DFT results

Lu2Co3Al5 in Ibam, no. 72 by GGA-PBE → energy of formation -0.49 eV per atom
YNbCS in R3m, no. 160, pressurized to 6 GPa by GGA-PBEsol → volume 14.8 Å³ per atom
Co2ZrSi6 in P-3m1, no. 164, biaxial ε∥ = -1%, (11-20) plane by GGA-PBE → volume 14.6 Å³ per atom
Y2ScInN4 in P2/m, no. 10 by AM05 → calculated band gap 0.71 eV
cubic BAs by GFN1-xTB (tight binding) → volume 13.1 Å³ per atom [measured: volume = 13.63 Å³/atom (diffraction)]
ordered Sc0.5Al0.5N in C2/m, no. 12, biaxial ε∥ = +1%, (001) plane by HSE06 hybrid DFT → calculated band gap 1.88 eV
ordered W0.5Mo0.5S2 in P-6m2, no. 187, [1-100] axis strained uniaxially by +2% by PBE0@PBE → calculated smallest direct gap 2.817 eV [measured: unstrained W0.5Mo0.5S2 (alloy, P63/mmc): smallest direct gap = 1.92 eV (80 K, reflectance)]
SrVAs2 in P21/c, no. 14 by vdW-DF-cx → energy of formation -0.61 eV per atom
Mn3Fe9Co4 in Pmmm, no. 47, [001] axis strained uniaxially by +0.75% by SevenNet-l3i5 (machine-learned potential) → volume 11.4 Å³ per atom
Ti2CuZnSi4 in P-4m2, no. 115 by PET-OMAD-S (machine-learned potential) → energy of formation -0.50 eV per atom
Sc2PbHfO6 in P4/mmm, no. 123 by SevenNet-0 (machine-learned potential) (remark: without LO-TO splitting) → top optical phonon 849 cm⁻¹
Si2GeN4 in P21/m, no. 11, biaxial ε∥ = -2.4%, (100) plane by GGA-PBEsol → volume 10.7 Å³ per atom
Mo in Im-3m by AM05 → density of states within about 0.2 eV of the Fermi level 0.603 states/eV per atom, mean Fermi velocity 8.109 10⁵ m/s, shear modulus (Hill average) 129.8 GPa, Young's modulus (Hill average) 337.6 GPa, elastic constant C11 502.6 GPa, elastic constant C12 172.6 GPa [measured: shear modulus = 125.6 GPa (bcc, polycrystal, 293 K), Young's modulus = 330 GPa (annealed), C11 = 464.8 GPa (bcc, 298 K), C12 = 176 GPa (bcc, single crystal, 298 K)]
γ-TiAl in P4/mmm, no. 123 by GGA-PBEsol → density of states within about 0.2 eV of the Fermi level 0.914 states/eV per atom, mean Fermi velocity 3.686 10⁵ m/s
NaInSe2 in R-3m by GGA-PBEsol → lowest optical phonon at the zone centre (negative if imaginary) 93.54 cm⁻¹
Ag2CuSn in Pmn21, no. 31 by GGA-PBEsol → lattice constant a 4.623 Å, lattice constant b 4.986 Å, lattice constant c 5.823 Å, density 9.849 g/cm³, mean distance to the nearest neighbour 2.808 Å, shortest distance from Sn to its first shell of neighbours 2.810 Å
LaYLu2O6 in Pm, no. 6 by SCAN (remark: doubtful: it includes the strain energy of another functional's geometry) → energy of formation -3.82 eV per atom
GeSb2Se4, sheet by GGA-PBE (remark: doubtful) → electron affinity 5.62 eV
Pb8Cd2S5Te5 in Cm, no. 8, [100] axis strained uniaxially by +1% by GGA-PBE → mean electron mass 0.27 electron masses
Na2NiInF7 in Imma, no. 74 by PBE+U → energy of formation -2.80 eV per atom
TiSi2O6 in C2, no. 5, biaxial ε∥ = -1%, (100) plane by GGA-PBEsol → lowest optical phonon at the zone centre (negative if imaginary) 77.80 cm⁻¹, mean electronic relative permittivity 2.919, long-wavelength refractive index (mean over directions) 1.708
MgCdPb2O4 in I4mm, no. 107 by rVV10 → energy of formation -1.39 eV per atom
ordered Hf0.5Zr0.5O2 in R-3m, no. 166 by HSE06@PBE → calculated band gap 5.48 eV
HAlO2 in Cmc21 by mBJ → mean electron mass 0.47 electron masses
Tl2As2HfS6 in P-3, no. 147 by PET-MAD-S 1.6 (machine-learned potential) → volume 26.1 Å³ per atom
2H beta-GaSe by DFT-LDA → lowest optical phonon at the zone centre (negative if imaginary) 11.73 cm⁻¹
epsilon-TiH2 by GGA-PBEsol → energy of formation -0.60 eV per atom [measured: formation enthalpy = -0.499 eV per atom (the most negative of five values that differ by 15%)]
Ta5V3N8 in Fmm2, no. 42 by r2SCAN meta-GGA → volume 10.0 Å³ per atom
Ag5Bi3Sb4 in Pmm2 by PET-MAD-S 1.6 (machine-learned potential) → energy of formation 0.18 eV per atom
TaMo3S4Se4 in P3m1, no. 156, biaxial ε∥ = +2%, (0001) plane by rev-vdW-DF2 → strain normal to the (0001) plane -0.775 %
LaScAl2O6 in P4/mmm, no. 123 by GGA-PBE → calculated smallest direct gap 2.472 eV
YSc6N7 in C2/m, no. 12 by GGA-PBEsol → shortest distance from Y to its first shell of neighbours 2.328 Å, longest distance from Y to its first shell of neighbours 2.334 Å